Computed values

r2SCAN predicts that Pd4Au4In [I4/mmm, no. 139] has an E_form of -0.26 eV/atom.
r2SCAN+rVV10 gives La2Sn5 [Cmmm, no. 65] an E_form of -0.69 eV/atom.
PBEsol gives epsilon-dititanium nitride an E_form of -1.46 eV/atom. Experimentally, Ti2N (P42/mnm) has a formation enthalpy of -397.4 kJ/mol (handbook value quoted as experimental).
r2SCAN+D4 gives silver dinitrate (Ag(NO3)2) [C2/c, no. 15] an E_form of -0.23 eV/atom.
r2SCAN+U gives FeAs3O6 [Cmc2_1, no. 36] an E_form of -1.24 eV/atom.
HSEsol gives cubic germanium(II) telluride [Fm-3m, no. 225] an E_form of -0.05 eV/atom. Experiment gives GeTe (R3m) a formation enthalpy of -7.8 kcal/mol (298 K).
r2SCAN+rVV10 gives RbBi5Nb4O18 [Cm, no. 8] an E_form of -2.25 eV/atom.
r2SCAN gives NdNi4In [F-43m, no. 216] an E_form of -0.29 eV/atom.
r2SCAN gives Ca2Ni2Cu [Immm, no. 71] an E_form of -0.10 eV/atom.
r2SCAN gives Sr3CdO4 [Pm-3m, no. 221] an E_form of -2.52 eV/atom.
r2SCAN+rVV10 predicts that BaIrAs [P2_13, no. 198] has an E_form of -0.92 eV/atom.
r2SCAN gives DyReB4 [Pbam] an E_form of -0.66 eV/atom.
r2SCAN+rVV10 gives Ag2PbSe3 [Cc, no. 9] an E_form of -0.15 eV/atom.
r2SCAN gives potassium trichlorocuprate(I) (K2CuCl3) [Pnma, no. 62] an E_form of -1.70 eV/atom.
r2SCAN+U predicts that nickelous oxide (NiO) [Fm-3m, no. 225] has an E_form of -1.23 eV/atom. Experiment gives it a formation enthalpy of -57.5 kcal/mol (298 K).
r2SCAN+U predicts that CaFeP2O7 [P-1, no. 2] has an E_form of -2.67 eV/atom.